Calculated properties

Compound; Space group; System; Theory; Remark; Result; experimental value
S₆Sn₂Zr; -; atomically thin sheet; HSE06@PBE; -; calculated band-gap energy 2.0 eV; -
FeLaO₃; R3̄c, no. 167; -; DFT-PBEsol; -; formation energy from the elements -2.5 eV per atom; FeLaO3 (Pnma): formation enthalpy = -2.848 eV/atom (298 K)
Co; Fm-3m; (110) surface, 8.6 Å film; DFT-PBE; doubtful: it includes the strain energy of another functional's geometry; surface energy γ 2.5 J m⁻²; Co (Fm-3m): mean surface energy = 1.95 J/m² (solid-vapour, near melting point)
AgCuIn₂S₄; P4̄m2, no. 115; neutral Ag vacancy, 32-atom simulation cell, with respect to the elemental phases; PET-MAD-S 1.6 (machine-learned potential); -; formation energy E_f 0.4 eV; -
Cl₂LaN₂Nb; R3m, no. 160; -; PET-OMat-S+D3(BJ) (machine-learned potential); -; formation energy from the elements -1.6 eV per atom; -
MnTe₂Zn; -; slab model of the (101̄0) surface, ≈11 Å thick, Te → Se substitution at the outermost Te sites; DFT-PBE; -; "density of states within about 0.2 eV of the Fermi energy 0.313 states/eV per atom; electron spin polarization in an energy window around EF 6.99 %; largest single-site spin moment (m_max) 4.207 μB"; -
Ge₄SeSnTe₄; Cm, no. 8; neutral Te antisite on the Ge site (site 3 of 4), 30-atom host supercell; TPSS; -; calculated occupied-unoccupied gap 0.000 eV; -
AsPTe₃; C2/m, no. 12; atomically thin sheet, N = 2 layers; r2SCAN+D3(BJ); -; VBM depth below vacuum 4.6 eV; -
GeSi; Imm2, no. 44; P atom occupying a Ge lattice site (next to 3 Ge and 1 Si), biaxially strained by -1% in the (001) plane ({10-10} in parent hexagonal indices), 1 out of 16 replaced; GFN1-xTB (tight binding); -; calculated occupied-unoccupied gap 0.000 eV; -
Si₅Sn₃; R3m, no. 160; Sb atom occupying a Sn lattice site (site 1 of 3), biaxial ε∥ = +1.6% on (0001), 16.7% Sb; revPBE; -; density of states within about 0.4 eV of the Fermi energy 0.224 states/eV per atom; -
TaNbAsP; Imm2; (100) surface, 10.1 Å film; optB88-vdW; doubtful: it includes the strain energy of another functional's geometry; surface energy γ 2.5 J m⁻²; -
full-Heusler Ru₂SnTi; -; -; DFT-PBEsol; -; volume 15 A^3/atom; -
HfPtSe₄; C2/m, no. 12; -; PET-MAD-S 1.6+D3(BJ) (machine-learned potential); -; "G_VRH 16.17 GPa; E_Hill 41.37 GPa; ν_VRH 0.280"; -
CuPt-ordered AlAs₂Ga(112̄0) slab; -; t_film = 4.0 Å; r2SCAN+rVV10; doubtful: it includes the strain energy of another functional's geometry; surface energy γ 0.7 J m⁻²; -
NbSi₄W; C2/m, no. 12; -; DFT-r2SCAN; -; calculated band-gap energy 0.0 eV; -
BaSb2O6; P-31m; neutral Sb vacancy, 27-atom cell, from the pure elements; PBEsol+D3; doubtful: it includes the strain energy of another functional's geometry; formation energy E_f 13.8 eV; -